GGA-PBEsol gives tetragonal Ni1 Pd1 Sn4 in P4/mmm (+0.75% uniaxial strain along [001]) a volume of 21.1 Å³ per atom. PET-OMat-S (machine-learned potential) predicts that cubic Fe1 Mn1 Ti2 in Fm-3m has a volume of 13.1 Å³ per atom. PET-OMAD-S (machine-learned potential) predicts that Ag3AuCd2O8 in P-1 (-2.4% biaxial strain in the (010) plane) has a volume of 12.1 Å³ per atom. Measurements on Li3TaO4 (C2/c) at ambient pressure find a volume of 9.43 Å³/atom (293 K, diffraction). r²SCAN gives beta-Li3TaO4 (at 2.5 GPa) a volume of 9.1 Å³ per atom. r2SCAN+rVV10+SOC gives La2Au6Al in P-3m1 a volume of 21.1 Å³ per atom. r²SCAN predicts that CaAg2Si2 in I4/mmm (-1.2% biaxial strain in the (100) plane) has a volume of 18.7 Å³ per atom. r²SCAN gives Ta3MnO8 in Cm (remark: not the ground state) a volume of 13.5 Å³ per atom. HISS+SOC gives tetragonal Al4 Co1 Ni1 Ru2 in P4mm a volume of 12.2 Å³ per atom. Measurements on Au1 F4 Rb1 (I4/mcm) find a volume of 18.86 Å³/atom (diffraction). r²SCAN gives tetragonal Au1 F4 Rb1 in P4/mmm a volume of 19.3 Å³ per atom. PET-OMat-S+D3(BJ) (machine-learned potential) predicts that orthorhombic Mo2 Re1 S8 V1 in Imm2 (+1.2% biaxial strain in the (010) plane) has a volume of 17.5 Å³ per atom. r²SCAN predicts that tetragonal Cd1 Pb1 Se4 Sn2 in I4/mmm has a volume of 26.8 Å³ per atom. r2SCAN+D3(BJ) predicts that trigonal Ge2 S5 Se3 Sn2 in P3m1 (at 2 GPa) has a volume of 21.3 Å³ per atom. GGA-PBEsol gives Y3RuZn3Ge2 in P-62m a volume of 18.8 Å³ per atom. GGA-PBEsol predicts that orthorhombic Ba1 Cl1 N1 Pb1 in Pmm2 (at 6 GPa) has a volume of 23.2 Å³ per atom. r²SCAN gives cubic Ba2 Ga1 O6 Sb1 in Fm-3m a volume of 13.1 Å³ per atom. GGA-PBEsol gives cubic In1 Li1 Ni1 Zr1 in F-43m a volume of 15.4 Å³ per atom. r²SCAN gives AgInSeS in R3m a volume of 21.2 Å³ per atom. LAK predicts that GaScO3 in R3m has a volume of 11.9 Å³ per atom. GGA-PBEsol predicts that orthorhombic Pb1 Se3 Sn2 in Immm (+0.75% biaxial strain in the (001) plane) has a volume of 27.2 Å³ per atom. r²SCAN predicts that Cu2ZnCdGa2S6 in P1 (-2.4% biaxial strain in the (001) plane) has a volume of 19.2 Å³ per atom. SevenNet-l3i5 (machine-learned potential) gives cubic O1 Sc3 Sn1 in Pm-3m a volume of 17.1 Å³ per atom. SevenNet-l3i5 (machine-learned potential) gives orthorhombic ordered W0.5Mo0.5Pt in Cmmm a volume of 15.5 Å³ per atom. In experiments on NiSe2 (Pa-3), the volume is 17.65 Å³/atom (diffraction). r²SCAN gives marcasite-type NiSe2 a volume of 17.9 Å³ per atom. PET-OMat-S (machine-learned potential) predicts that tetragonal Bi1 Ca1 Li1 in P4/nmm has a volume of 26.9 Å³ per atom.